Calculations on Ti5TaN6 (P-3m1) with DFT (PBEsol) yield a ΔHf of -1.8 eV/atom. Calculations on Zr4C2SbS (P-6m2) with DFT (PBEsol) (remark: doubtful: the average over energy may be far from the value at the Fermi level itself, and can even change the other way) yield a density of states N(E) averaged over approximately EF ± 0.2 eV of 0.344 states/eV per atom. With MACE-MPA-0 (machine-learned potential), we obtain for K3TeO4Cl (P-43m) a Voigt–Reuss–Hill shear modulus of 11.00 GPa, a polycrystalline Young's modulus (Hill) of 28.72 GPa, a c11 of 42.37 GPa, a c12 of 15.62 GPa, a c44 of 9.66 GPa and a Hill-averaged Poisson ratio of 0.305. Calculations on MgZnTe2 (P-4m2) (-0.75% biaxial strain in the (001) plane) with r²SCAN+D4 (remark: without LO-TO splitting) yield a highest phonon wavenumber at q = 0 (without LO–TO splitting) of 309 1/cm. Calculations on K2ThSnS4 (P2/m) with MGGAC yield a CBM effective mass of 0.96 m₀. With hybrid DFT (HSE06), we obtain for AgCuCdGeS4 (I-4) a calculated minimum direct energy gap of 1.552 eV and a reciprocal of the direction-averaged inverse hole effective mass of 0.443 m₀. Experiment gives CO2 (alpha-CO2 (cubic), Pa-3) a highest zone-centre phonon of 2344 cm⁻¹ (film, 65 K, infrared transmission spectroscopy). Calculations on CO2 (Pa-3) (at 4 GPa) with DFT (LDA) (remark: without LO-TO splitting) yield a highest phonon wavenumber at q = 0 (without LO–TO splitting) of 2403 1/cm. Calculations on MgYCu3Ag (R3m) with r²SCAN+SOC yield a ΔHf of -0.2 eV/atom. Calculations on HgInPS (R3m) with DFT (PBEsol) (remark: doubtful: the gap is so narrow that the bands may be crossed or inverted) yield a calculated bandgap energy of 0.1 eV. Calculations on WHfTiO6 (P312) with DFT (r2SCAN) (remark: without LO-TO splitting) yield a highest phonon wavenumber at q = 0 (without LO–TO splitting) of 651 1/cm. With r²SCAN+SOC, we obtain for Nb3Mo3SnGe (R3) a density of states N(E) averaged over approximately EF ± 0.2 eV of 0.381 states/eV per atom. With PBEsol+SOC, we obtain for MgYCu4 (F-43m) (on the lattice of MgYCo4) a density of states N(E) averaged over approximately EF ± 0.2 eV of 0.455 states/eV per atom. With PET-OMat-S (machine-learned potential), we obtain for RbBTiO4 (F-43m) a frequency of the lowest Γ-point optical mode (negative values denote imaginary frequencies) of 76.92 1/cm, an average lattice thermal conductivity at 300 K of 4.114 W/(m K) and a Tr(κL)/3 at 300 K with zero isotopic mass variance of 4.134 W/(m K). With DFT (r2SCAN), we obtain for K2Na2SiCN4 (Cm) a frequency of the highest optical mode at Γ in the computed cell of 1976 1/cm. Experiment gives Mg2GeO4 (spinel, Fd-3m) an optical gap of 5.1 eV (film, spectroscopic ellipsometry). Calculations on magnesium orthogermanate (Cmc21) (at 5 GPa) with PBEsol+D3(BJ) yield a calculated bandgap energy of 3.4 eV. Calculations on magnesium cyanamide (Pnma) (at 1.5 GPa) with optB86b-vdW yield a calculated bandgap energy of 4.4 eV. Calculations on KNaTeBr6 (P312) (+1% uniaxial strain along [11-20], other dimensions held) with DFT (r2SCAN) yield an E_strained − E_unstrained of 0.218 meV per atom and a uniaxial normal stress (compression negative) of 0.190 GPa. With DFT (LDA), we obtain for MgScCu2Ag2 (Imm2) (remark: doubtful: it includes the strain energy of another functional's geometry) a ΔHf of -0.2 eV/atom. Calculations on La2Ni2Ga (Immm) with hybrid DFT (HSE06) yield a density of states N(E) averaged over approximately EF ± 0.2 eV of 0.512 states/eV per atom. With hybrid DFT (HSE06), we obtain for Sc2GaAl2N5 (R3m) a calculated minimum direct energy gap of 2.788 eV, a reciprocal of the direction-averaged inverse hole effective mass of 0.713 m₀, a Voigt–Reuss–Hill shear modulus of 161.8 GPa, a polycrystalline Young's modulus (Hill) of 397.2 GPa, a c11 of 496.1 GPa and a c12 of 138.4 GPa. Calculations on CaAg2SiSTe3 (Cm) with r²SCAN+D3(BJ)-ATM yield a frequency of the lowest Γ-point optical mode (negative values denote imaginary frequencies) of 10.80 1/cm, an average high-frequency dielectric constant of 7.412 and a n_avg (long-wavelength limit, mean over directions) of 2.722. Calculations on ZrW2S5Se (Cm) (+1.5% biaxial strain in the (001) plane) with rVV10 yield a frequency of the lowest Γ-point optical mode (negative values denote imaginary frequencies) of 52.71 1/cm. With GFN1-xTB (tight binding), we obtain for TiRh7 (Fm-3m) (remark: without LO-TO splitting) a highest phonon wavenumber at q = 0 (without LO–TO splitting) of 226 1/cm. Calculations on GeSnS2Se2 (Cm) with optB88-vdW yield a calculated bandgap energy of 0.4 eV.